Computed values

Zr6Ni16Al7 in Fm-3m was studied in DFT-r2SCAN, where its volume equals 13.5 Å³ per atom.
Within DFT-r2SCAN, Ti3CO3 in P21/m is found to have a volume of 10.6 Å³ per atom.
Within DFT-r2SCAN, MoAl in No. 129 is found to have a volume of 15.2 Å³ per atom.
DyRhSb in No. 62 was studied in DFT-r2SCAN, where its volume equals 21.1 Å³ per atom.
In36OsTe18Se17 in P3m1 was studied in r2SCAN+rVV10, where its volume equals 31.5 Å³ per atom.
Cd11Pt(CN2)12 in No. 12 was studied in B3LYP, where its volume equals 13.7 Å³ per atom.
Ag2GeTeS2 in No. 9 was studied in DFT-r2SCAN, where its volume equals 24.3 Å³ per atom.
Within DFT-r2SCAN, Zr3Co2Ge3 in No. 63 is found to have a volume of 16.4 Å³ per atom.
Within r2SCAN+rVV10, cubic double perovskite Ba2YBiO6 is found to have a volume of 15.8 Å³ per atom. Experimentally, Ba2YBiO6 (Fm-3m) has a volume of 15.73 Å³/atom (diffraction).
KGaGeS4 in P21 was studied in r2SCAN+rVV10, where its volume equals 25.8 Å³ per atom.
Cd2SnGeP4 in No. 82 was studied in DFT-r2SCAN, where its volume equals 24.0 Å³ per atom.
Zn32Ta15AsO72 in No. 143 was studied in DFT-r2SCAN, where its volume equals 10.9 Å³ per atom.